Calculated properties

Calculations on trigonal ordered Ba0.5Sr0.5In2O4 (space group P-31m) with hybrid DFT (HSE06) yield a calculated band gap of 2.72 eV.
With HISS, we obtain for trigonal CaMn2P2 (space group P-3m1) (uniaxial [0001] strain of +0.75%) (remark: doubtful) a volume of 21.3 Å³/atom.
Calculations on tetragonal ordered In0.5Al0.5P (space group P-4m2) ((001) plane strained biaxially by +1%) with vdW-DF2 yield an energy relative to the unstrained cell of 1.429 meV/atom and a mean in-plane stress, positive in tension of 0.946 GPa.
Calculations on WRu3 (space group Pmm2) with TM (remark: doubtful: it includes the strain energy of another functional's geometry) yield an energy relative to the P63/mmc structure of 38.84 meV/atom.
With DFT (r2SCAN), we obtain for rhombohedral AlCdPSe (space group R3m) (keeping the ZnAlPSe lattice) a calculated smallest direct gap of 2.637 eV.
With r2SCAN+D4, we obtain for monoclinic Ag3BiO6Tl2 (space group C2/m) a mean electron mass of 1.13 m_e.
Calculations on orthorhombic BNaO2 (space group Cmc2_1) (uniaxial [010] strain of -3%) with hybrid DFT (HSE06) yield a calculated band gap of 5.79 eV.
Calculations on tetragonal Cu2Ge4VZr (space group P4mm) (keeping the NbVCu2Ge4 lattice) with DFT (r2SCAN) yield a density of states within about 0.2 eV of the Fermi level of 0.230 states/eV per atom.
With DFT (r2SCAN), we obtain for D022 VNi3 (space group I4/mmm) (+3.38% shear strain between [100] and [001]) a lowest optical phonon at the zone centre (negative if imaginary) of 205.6 cm⁻¹.
With DFT-LDA, we obtain for Cd3Hg3Se2TeS3 (space group Cm) (remark: doubtful: it includes the strain energy of another functional's geometry) an energy of formation of -0.35 eV/atom.
With DFT (PBEsol), we obtain for rhombohedral ordered Mg0.8Zn0.2S0.6Se0.4 (space group R3m) ((0001) plane strained biaxially by -0.5%) a calculated band gap of 2.13 eV.
With PET-OMat-S (machine-learned potential), we obtain for monoclinic AgCs2CuMg2Se4 (space group C2/m) a volume of 30.6 Å³/atom.
With DFT (PBEsol), we obtain for monoclinic FH2K2Na (space group Cm) ((001) plane strained biaxially by +2.4%) a volume of 18.9 Å³/atom.
Calculations on trigonal Cu2GeTe3 (space group P31m) with PET-OMat-S (machine-learned potential) yield a bulk modulus of 47 GPa.
With DFT (r2SCAN), we obtain for rhombohedral AgAuCl6 (space group R-3) (remark: without LO-TO splitting) a top optical phonon of 308 cm-1.
Calculations on orthorhombic F4LiRh (space group Cmmm) (uniaxial [010] strain of +2.4%) with DFT (r2SCAN) yield a lowest optical phonon at the zone centre (negative if imaginary) of 59.34 cm⁻¹.
With PET-OMat-S (machine-learned potential), we obtain for tetragonal AuCs5O2Te (space group P4/mmm) an elastic constant C44 of 4.36 GPa, a Poisson's ratio (Hill average) of 0.320, a longitudinal speed of sound in a polycrystal of 2.409 km/s, a transverse speed of sound in a polycrystal of 1.240 km/s and an elastic Debye temperature of 120.2 K.
Calculations on cubic ordered Ba0.75Ca0.25 (space group Pm-3m) with DFT (r2SCAN) yield a volume of 60.8 Å³/atom.
Calculations on monoclinic ordered Cs0.5Rb0.5InO (space group Cm) with hybrid DFT (HSE06) (remark: without LO-TO splitting) yield a top optical phonon of 400 cm-1.
With r2SCAN+D3(BJ)-ATM, we obtain for wurtzite GaP ((10-10) plane strained biaxially by -1.5%) a lowest optical phonon at the zone centre (negative if imaginary) of 76.70 cm⁻¹, a mean electronic relative permittivity of 9.084 and a long-wavelength refractive index (mean over directions) of 3.014. Experiment gives unstrained GaP (F-43m) an electronic permittivity of 9.11 and a refractive index of 2.964 (at 10000 nm).
Calculations on monoclinic ordered Zr0.5Ti0.5S3 (space group Pm) with ωB97X (remark: doubtful: it includes the strain energy of another functional's geometry) yield an energy of mixing from ZrS3 and TiS3 in the P21/m structure of 19.02 meV/atom.
Calculations on tetragonal Au2BLaZn2 (space group P4/mmm) with DFT (r2SCAN) yield a density of 10.28 g/cm³, a mean distance to the nearest neighbour of 2.392 Å, a lattice constant a of 4.406 Å, a lattice constant c of 5.613 Å and a mean distance from the Au site to its 2 nearest neighbours of 2.203 Å.
Calculations on trigonal AlIn2NSb2 (space group P3m1) with hybrid DFT (HSE06) yield a lowest optical phonon at the zone centre (negative if imaginary) of 31.07 cm⁻¹.
Calculations on monoclinic Ag2MnS3SeSi (space group Cm) with DFT (r2SCAN) yield an energy of formation of -0.61 eV/atom.